Calculated properties

GGA-PBEsol run on HfTiNi2 (P2_1/m, no. 11), (010) surface, 4.0 Å thick film finished: vacuum work function = 4.26 eV
TM run on GeSi5N8 (I-4), neutral N vacancy (next to 3 Si), 28-atom cell (remark: doubtful: the cell isn't fully relaxed) finished: calculated largest energy gap near the Fermi level = 1.080 eV, calculated highest occupied to lowest unoccupied eigenvalue gap = 0.284 eV
optB88-vdW run on V13Pd3 (Amm2, no. 38), neutral vanadium monovacancy (site 2 of 7), V-rich environment, 32 atoms per supercell (remark: doubtful: it includes the strain energy of another functional's geometry) finished: formation energy E_f = 1.93 eV
MACE-MPA-0 (machine-learned potential) run on HgZnSeTe (P1, no. 1), neutral zinc monovacancy (next to 2 Se and 2 Te), relative to the pure elements, supercell of 32 atoms finished: formation energy E_f = 1.41 eV
HISS run on YZr5Zn6 (Immm, no. 71) finished: calculated bandgap energy = 0.00 eV
r²SCAN run on YSc2PtGa3Ge2 (Amm2), (010) surface, 11.9 Å film finished: surface energy = 0.88 J/m2
HSE run on Ni7Ag2 (P-31m, no. 162) finished: near-Fermi-level density of states (DOS, window half-width ≈ 0.4 eV) = 0.336 states/eV per atom, spin polarisation near the Fermi level = -49.58 %, largest single-site spin moment (m_max) = 0.929 Bohr magnetons
TASK run on Zr5Si2As (Fmmm, no. 69), neutral interstitial silicon, cell size N_atoms = 32 finished: near-Fermi-level density of states (DOS, window half-width ≈ 0.4 eV) = 0.599 states/eV per atom
r²SCAN run on RbMnVBr6 (P312, no. 149) finished: cell volume per atom = 34.1 Å^3/atom
r²SCAN run on BaAuSn (Cmcm, no. 63) finished: near-Fermi-level density of states (DOS, window half-width ≈ 0.4 eV) = 0.785 states/eV per atom
DD-RSH-CAM run on fergusonite GdNbO4, bromine substitutional on oxygen (3-fold site), 1/16 substitution finished: calculated largest energy gap near the Fermi level = 3.221 eV, calculated highest occupied to lowest unoccupied eigenvalue gap = 2.285 eV, net magnetic moment of the simulation cell (spin only) = 27 Bohr magnetons, largest single-site spin moment (m_max) = 6.990 Bohr magnetons [experiment: GdNbO4 (C2/c): optical gap 4.93 eV (from a fit that allows for excitons, at an unstated temperature, by diffuse reflectance, on a powder)]
r2SCAN+SOC run on RhTeS2 (R-3m, no. 166) finished: cell volume per atom = 21.2 Å^3/atom
HSE run on Rb3InI4 (Cmmm), Tl substituting for Rb (site 1 of 2), 1 in 12 finished: length of lattice vector a = 10.36 angstrom, b = 14.64 angstrom, c = 5.182 angstrom, ⟨d⟩ from the doped site to its 6 NNs = 3.649 angstrom, relative variation of the volume per atom = -0.970 %
HSE run on TaZn2Al5 (C2/m, no. 12) finished: near-Fermi-level density of states (DOS, window half-width ≈ 0.4 eV) = 0.308 states/eV per atom
GGA-PBEsol run on MgAg2GeSe4 (C2, no. 5) finished: cell volume per atom = 25.2 Å^3/atom
r2SCAN+D3(BJ)-ATM run on Cd3Zn2Te5 (I-4m2, no. 119) finished: hole conductivity effective mass (directional harmonic mean) = 0.220 mₑ
HSE06+D3(BJ) run on NbMoSe4 (R3m, no. 160), neutral interstitial niobium, relative to the pure elements, supercell of 24 atoms (remark: doubtful: it includes the strain energy of another functional's geometry) finished: formation energy E_f = -0.12 eV
r²SCAN run on Ca2Pt2Pd2P3 (I-4m2) finished: near-Fermi-level density of states (DOS, window half-width ≈ 0.2 eV) = 0.370 states/eV per atom
r²SCAN run on Sc5Cu2 (C2/c), neutral He interstitial, 28-atom cell finished: near-Fermi-level density of states (DOS, window half-width ≈ 0.4 eV) = 0.847 states/eV per atom
GGA-PBEsol run on FeNi2 (P-3m1) finished: near-Fermi-level density of states (DOS, window half-width ≈ 0.4 eV) = 1.108 states/eV per atom, spin polarisation near the Fermi level = -39.20 %, largest single-site spin moment (m_max) = 2.481 Bohr magnetons
GGA-PBEsol run on Sc3Pt2Al (Immm, no. 71) finished: bulk modulus B_0 = 117 GPa
r²SCAN run on Co3CuAl4 (P4/mmm), (110) surface, 4.0 Å film finished: vacuum work function = 4.79 eV
SG4 run on Fr2KYBr6 (Fm-3m, no. 225), (110) surface, 8.2 Å thick film (remark: doubtful: it includes the strain energy of another functional's geometry) finished: surface energy = 0.09 J/m2
HSEsol run on AsP, germanium substitutional on arsenic in a sheet, dopant: Ge, 25% finished: vacuum work function = 5.35 eV